barium chromium oxide Ba₃CrO₅ in I4/mcm; r2SCAN+U; magnetization M 0.00 μB per atom
niobium molybdenum oxide NbMoO₄ in Cmmm; r2SCAN+U; cell volume per atom 12.0 A^3/atom
MgMnPt in Pnma; r2SCAN; magnetization M 0.00 μB per atom
cesium copper selenide CsCuSe₃ in C2/c; r2SCAN+rVV10; computed band gap 0.51 eV
CrKBr₂F₂ in C2/c; r2SCAN+U; heat of formation -2.21 eV atom⁻¹
chalcopyrite AlCuSe₂; PBE; magnetization M 0.00 μB per atom
Mn₃C₄Sb in C2/m; r2SCAN+rVV10; heat of formation 0.17 eV atom⁻¹
TiVP in Pnma; r2SCAN; cell volume per atom 13.4 A^3/atom
lithium nickel ruthenium oxide Li₃Ni₂RuO₆ in C2; r2SCAN+U; max. atomic moment 1.67 μ_B; magnetic polarization J 0.00 T; FM stabilisation energy against the most favourable competing order -39 meV per magnetic atom
MgSiF₆ in Fm3̄m; HSE06; cell volume per atom 12.3 A^3/atom
thallium silver oxide TlAgO₂ in P6₃/mmc; r2SCAN; heat of formation -0.54 eV atom⁻¹
CrO3 in P-1; r2SCAN+U+rVV10; computed minimum direct band gap 0.54 eV [experiment: CrO3 (Ama2): optical gap 2.0 eV]
titanium vanadium aluminum nitride TiVAlN in P3̄m1; r2SCAN; ρ 4.73 g/cm3; energy above the lowest-energy combination of other phases 44 meV per atom; cohesive energy Ec 5.52 eV atom⁻¹; N(EF) 0.41 per eV per atom
Dy-Ti-Bi compound Dy₃TiBi₅ in P6₃/mcm; r2SCAN+rVV10; G 32 GPa; Young's modulus E 83 GPa
magnesium vanadium oxide Mg₅V₃O₈ in C2; r2SCAN+U; magnetization M 0.00 μB per atom
Li3Mg3Cu in R3m; r2SCAN; ρ 2.05 g/cm3; cohesive energy Ec 1.99 eV atom⁻¹; N(EF) 0.386 per eV per atom
rubidium lithium iron fluoride Rb₂LiFeF₆ in P3̄m1; r2SCAN+U; heat of formation -2.94 eV atom⁻¹
vanadium copper silicide VCuSi₂ in P4/nmm; r2SCAN; computed band gap 0.00 eV
Dy3CdC in Pm-3m; r2SCAN+rVV10 (remark: 4f moments left out); magnetization M 0.20 μB per atom
Mn2Fe8Co7B2 in Cmmm; PBE; magnetization M 1.96 μB per atom
HfPdGe in Pnma; r2SCAN; heat of formation -0.86 eV atom⁻¹
KMgBr3 in R3m; DD-r2SCANH with spin-orbit coupling; computed band gap 6.28 eV
palladium fluoride PdF₃ in R3̄; HSE06; cell volume per atom 13.5 A^3/atom [experiment: PdF3 (R-3c): volume 12.78 Å³/atom (diffraction)]
Bi₂CaTe₂S₂ in R3̄m; rev-vdW-DF2; cell volume per atom 29.7 A^3/atom
thallium tin chloride Tl₂SnCl₆ in Fm3̄m; r2SCAN+rVV10; bulk elastic modulus 23 GPa
LaNi2B2 in I4/mmm, no spin; r2SCAN; G 48 GPa; Young's modulus E 128 GPa
Fe₂SbAs in Pmmn; r2SCAN; magnetization M 0.00 μB per atom
AlBaGeH in P3m1; HSE06; magnetization M 0.00 μB per atom
potassium nickel arsenide K₂NiAs₂ in Cmcm, no spin; r2SCAN; cell volume per atom 27.4 A^3/atom [experiment: K2NiAs2 (Cmcm): volume 26.32 Å³/atom (diffraction)]
cesium barium strontium iodide Cs₂BaSrI₆ in P2₁/c; r2SCAN+rVV10; cell volume per atom 50.3 A^3/atom
cesium ruthenium chloride CsRuCl₆ in R3̄m; r2SCAN with spin-orbit coupling in second variation; magnetocrystalline anisotropy constant K (r2SCAN) 0.14 MJ/m³; E_MCA per magnetic atom from r2SCAN 0.199 meV; orbital magnetic moment of the most magnetic atom (r2SCAN) 0.009 μ_B
cobalt chloride CoCl₂ in Imma; HSE06; computed band gap 3.85 eV [experiment: CoCl2 (R-3m): optical gap 3.35 eV (single crystal, charge-transfer absorption edge)]